Computed values

A neutral sulfur-site vacancy (next to 6 Sr) in Sr$_{2}$YS$_{3}$ (No. 164) (24 atoms per supercell) was studied in r2SCAN, where its density of states N(E) averaged over approximately E$_{F}$ ± 0.4 eV equals 0.288 states/eV per atom.
Ca$_{2}$CrPO$_{7}$ (No. 8) was studied in r²SCAN+rVV10, where its calculated largest E$_{g}$ near the Fermi energy equals 1.627 eV and its calculated E$_{LUMO}$ − E$_{HOMO}$ equals 0.355 eV.
A lanthanum atom occupying a strontium lattice site (site 2 of 2) in Sr$_{3}$Cu$_{4}$As$_{4}$ (No. 164) (substituted fraction x = 1/9) was studied in r2SCAN, where its a-axis length equals 4.181 Å, its c-axis lattice parameter equals 15.60 Å, its mean dopant–neighbour distance over the 12 closest atoms equals 3.245 Å and its relative change in volume per atom equals -0.416 %.
Within PBEsol+D3(BJ), Zn$_{5}$SSe$_{3}$Te (No. 160) is found to have a m$_{e}$* of 0.09 m0.
Within HSE06, a RhInBi(110) slab (No. 216) (16.0 Å slab) is found to have a calculated band gap of 0.0 eV.
Within r2SCAN, a 2D sheet of MgSc$_{2}$Br$_{6}$ (No. 12) (layer count 3) is found to have an electron work function of 3.6 eV.
A nitrogen atom occupying a boron lattice site in CrB$_{4}$ (No. 71) (substituted fraction x = 1/24) was studied in r2SCAN, where its a-axis length equals 2.886 Å, its lattice parameter b equals 4.698 Å, its c-axis lattice parameter equals 5.432 Å, its mean dopant–neighbour distance over the 4 closest atoms equals 1.840 Å and its relative change in volume per atom equals 0.047 %.
FeCo$_{4}$Ni$_{8}$ (No. 12) was studied in r2SCAN, where its density of states N(E) averaged over approximately E$_{F}$ ± 0.4 eV equals 0.885 states/eV per atom, its spin polarization near the Fermi level equals -68.12 % and its highest spin moment of any atom equals 3.024 μ_B.
Within OFR2, a beryllium atom occupying a magnesium lattice site in MgO$_{2}$ (No. 205) (substituted fraction x = 1/16) is found to have a substitution energy E$_{sub}$ of 1.5 eV.
Within HSE06, cubic perovskite BaZrO$_{3}$ is found to have a VRH shear modulus G of 101.8 GPa, an aggregate Young's modulus Y (VRH) of 253.3 GPa, a stiffness matrix element C11 of 321.1 GPa, a stiffness matrix element C12 of 87.14 GPa, a stiffness matrix element C44 of 92.77 GPa and a Hill-averaged Poisson ratio of 0.244. Experiment gives it a shear modulus of 103 GPa (cubic perovskite), a Young's modulus of 243 GPa and a Poisson's ratio of 0.237 (polycrystal, 96% dense, 298 K).
In4Ga2AsSb5 (P3m1) was studied in HSE06, where its calculated E$_{LUMO}$ − E$_{HOMO}$ equals 0.021 eV.
Within PBEsol+DMFT, Ti$_{2}$NiAs (No. 11) is found to have a calculated band gap of 0.0 eV.
Within PBEsol+DMFT, Ru substituting for Fe (site 1 of 5) in Mn2Fe9Co (P-6m2) (11.1% Ru) (remark: not the ground state) is found to have a largest long-lived d-shell local moment in the paramagnetic state of 3.125 μ_B and a max. instantaneous d moment of 3.417 μ_B.
A (010) slab of KLi$_{2}$Sb (thickness: approx. 14 Å, indexing: ordered cell) was studied in HSE06, where its calculated band gap equals 1.6 eV.
A neutral phosphorus-site vacancy (site 5 of 6) in ordered In$_{0.5}$Al$_{0.5}$P (No. 25) (24 atoms per supercell) was studied in r2SCAN, where its mean radial shift ⟨Δr⟩ of the defect's first neighbours (negative if inward) equals -0.148 Å and its largest displacement magnitude among host-lattice atoms equals 0.503 Å.
Within r²SCAN+rVV10, Ni substituting for Ag (site 4 of 4) in Ag4CdGe2S7 (Cc) (1 in 8) is found to have a M$_{tot}$ per cell of 1 μ_B and a highest spin moment of any atom of 0.897 μ_B.